DFT results

cubic CdTe / DFT-PBE / static relative permittivity: 13; vs measured: static permittivity = 10.6 (297 K, from infrared measurement)
B2 IrAl (space group Pm-3m) / BLYP / volume per atom: 14 Å³ per atom
Lu5In3 (space group P6_3/mcm) / PBE0 / lattice constant a: 8.862 Å / lattice constant c: 6.443 Å
K3Cr2P3S12 (space group P2_1/c) / r²SCAN0 (remark: it relaxed far from the starting structure) / calculated Eg (direct): 4.04 eV
AlB2-type VB2 (space group P6/mmm) / HSEsol / enthalpy of formation: -0.8 eV atom⁻¹; vs measured: formation enthalpy = -48.7 kcal/mol, or -0.704 eV/atom (298 K)
SrCu2O2 (space group I4_1/amd) / HSE06+D3 / calculated Eg (direct): 3.01 eV; vs measured: band gap = 3.3 eV (tetragonal, direct)
cubic RbBH4 (space group F-43m) / BLYP / enthalpy of formation: -0.4 eV atom⁻¹; vs measured: RbBH4 (Fm-3m): formation enthalpy = -246 kJ/mol, or -0.425 eV/atom (298 K)
chalcopyrite CuGaS2 (space group I-42d) / r²SCANh / volume per atom: 19 Å³ per atom; vs measured: volume = 18.72 Å³/atom (diffraction)
L21 Pd2ZrSn / BEEF-vdW / volume per atom: 19 Å³ per atom
Sc5Pb3 (space group P6_3/mcm) / revPBE+D3 / lattice constant a: 8.423 Å / lattice constant c: 6.044 Å; vs measured: a = 8.467, c = 6.158 Å (diffraction)
CuMnO2 (space group C2/m) / r²SCAN+rVV10 / Mn spin magnetic moment ms: 3.25 μB; vs measured: ordered moment = 3.03 μB (for Mn, roughly, at 4 K, by neutron diffraction, on a powder)
B2 YIr (space group Pm-3m) / MACE-MPA-0 (a learned potential that was trained on PBE), at its own relaxed structure and not DFT's / enthalpy of formation: -0.8 eV atom⁻¹; vs measured: formation enthalpy = -132 kJ/mol (powder, direct synthesis calorimetry at 1473 K)
CrB-type ScSi (space group Cmcm) / DFT-PBE / enthalpy of formation: -0.8 eV atom⁻¹
PbHfO3 (space group Pbam) / optB86b-vdW / bulk modulus B: 137 GPa; vs measured: bulk modulus = 142 GPa (orthorhombic perovskite)
LiLuF4 (space group I4_1/a) / HSE06+D3 / lattice constant a: 5.086 Å / lattice constant c: 10.515 Å; vs measured: a = 5.13, c = 10.55 Å
L12 FeNi3 / DFT (r2SCAN) / crystal cohesive energy: 4.77 eV atom⁻¹
alpha-Sr3(PO4)2 / r²SCAN+D3 / volume per atom: 13 Å³ per atom; vs measured: volume = 12.76 Å³/atom (300 K, diffraction)
δ-NbN / DFT-PBEsol / polycrystalline shear modulus G: 141 GPa / polycrystalline Young's modulus E: 371 GPa / Poisson's ratio (polycrystalline average): 0.316 / stiffness matrix element C11: 741 GPa / stiffness matrix element C12: 134 GPa / stiffness matrix element C13: 134 GPa; vs measured: shear modulus = 165 GPa (Voigt average of elastic constants measured by neutron scattering), Young's modulus = 400 GPa (sound velocity), Poisson's ratio = 0.26 (sound velocity), C11 = 608 GPa (295 K, neutron scattering), C12 = 134 GPa (295 K, neutron scattering)
BaSn2S5 (space group Pccn) / revPBE / enthalpy of formation: -0.8 eV atom⁻¹
B2 CsI / PBE0 / lattice constant a: 4.642 Å; vs measured: a = 4.57 Å (298 K)
CsSmGeSe4 (space group P2_12_12_1) / rev-vdW-DF2 (remark: 4f levels left out) / calculated Eg (direct): 1.57 eV; vs measured: band gap = 2.2 eV (orthorhombic)
FeI2 (space group P-3m1) / revPBE+D3 (remark: D3 may have made this false; in its own antiferromagnetic order) / magnetization M: 0.0 μ_B/atom
CoB (space group Pnma) / vdW-DF-cx / magnetization M: 0.0 μ_B/atom
H-phase Ti2AlC / RPBE / longitudinal sound velocity: 8.41 km/s / transverse speed of sound: 5.29 km/s / ΘD: 715 K; vs measured: longitudinal speed of sound = 8.53 km/s (by ultrasonic pulse echo, on a polycrystal), transverse speed of sound = 5400 m/s (211 MAX phase), Debye temperature = 619 K (polycrystal, calorimetric, low-temperature heat capacity)
LiZnP (space group F-43m) / HSEsol / calculated E_gap: 1.8 eV; vs measured: band gap = 2.04 eV (optical measurement at room temperature)
B2 YMg (space group Pm-3m) / r²SCANh / polycrystalline shear modulus G: 27.2 GPa / polycrystalline Young's modulus E: 67.9 GPa / Poisson's ratio (polycrystalline average): 0.248 / stiffness matrix element C11: 61.4 GPa / stiffness matrix element C12: 36.6 GPa / stiffness matrix element C13: 36.6 GPa; vs measured: shear modulus = 26.8 GPa (Voigt average from measured stiffnesses), C11 = 53.3 GPa, C12 = 36.4 GPa
1T-TiSe2 / DFT-PBE / stiffness matrix element C33: 4.6 GPa / stiffness matrix element C44: 2.1 GPa / stiffness matrix element C66: 36.2 GPa; vs measured: C33 = 39 GPa, C44 = 14.3 GPa (trigonal, single crystal, inelastic neutron scattering), C66 = 39 GPa (trigonal, single crystal, inelastic neutron scattering)
Rh2S3 (space group Pbcn) / BEEF-vdW / lattice constant a: 8.601 Å / unit-cell parameter b: 6.072 Å / lattice constant c: 6.221 Å; vs measured: a = 8.462, b = 5.985, c = 6.138 Å (diffraction, on the paper's own axes)
1T-SnS2 / B3LYP (remark: it relaxed far from the starting structure; the highest of several in any direction) / wavenumber of the LO mode at the zone centre: 345 cm^-1
AgBiP2Se6 (space group R-3) / DFT-PBEsol / lattice constant a: 6.604 Å / lattice constant c: 40.013 Å; vs measured: a = 6.644, c = 39.636 Å (powder X-ray diffraction)
tetragonal BaTiO3 (space group P4mm), structure relaxed at the r²SCAN level / an optimally tuned hybrid with spin-orbit coupling / calculated E_gap: 3.5 eV; vs measured: band gap = 3.3 eV (perovskite, approximate)
B2 TlCl / DFT (LDA) / static relative permittivity: 44; vs measured: static permittivity = 31.9 (CsCl type, infrared reflectivity oscillator fit)